Compound; Symmetry; Case; Theory; Average volume per atom [Å3/atom]; measured
orthorhombic SnSi5Ge6; No. 25; uniaxial strain ε = -1% along [100]; DFT (PBEsol); 22.1; -
orthorhombic lutetium gallium yttrium nitride LuGaYN3; No. 44; -; DFT (PBE); 12.8; -
Ga4SbAs2P; P-42m; +2% biaxial strain in the (001) plane; GFN1-xTB (tight binding); 25.3; -
rhombohedral strontium zirconium oxide SrZr3O6; No. 155; at p = 5 GPa; MACE-MPA-0+D3(BJ) (machine-learned potential); 12.9; -
rhombohedral barium metatitanate; No. 160; -; PBEsol+U; 12.7; volume = 12.84 Å³/atom (diffraction)
rhombohedral ZrGeSi4N8; No. 160; (11-20) plane strained biaxially by +1%; SevenNet-l3i5+D3(BJ) (machine-learned potential); 9.6; -
KCaWNbO6; F-43m; at 5 GPa; DFT (PBE); 12.4; -
Ge4SSeTe2; C2/m; -; DFT-LDA; 22.4; -
GeSc2Se2Te2; I-4m2; -1.2% biaxial strain in the (001) plane; PET-OMat-S (machine-learned potential); 26.0; -
tetragonal Ge2SiN4; No. 122; (001) plane strained biaxially by -2%; MACE-MPA-0 (machine-learned potential); 10.9; -
rhombohedral zirconium tungsten silicide Zr4WSi5; No. 166; -; DFT (PBEsol); 18.3; -
monoclinic hafnium(IV) silicate; No. 4; -; MACE-MPA-0 (machine-learned potential); 20.5; HfSiO4 (I41/amd): volume = 10.73 Å³/atom (diffraction)
hexagonal tin germanide SnGe; No. 194; -; r2SCAN meta-GGA; 24.0; -
beta-indium(II) selenide; -; -; r2SCAN+D4; 29.9; -
tetragonal cadmium iron fluoride CdFeF4; No. 123; -; MACE-MPA-0 (machine-learned potential); 12.5; -
trigonal Bi2Y2NCl; No. 156; -; PBE+D3(BJ); 24.1; -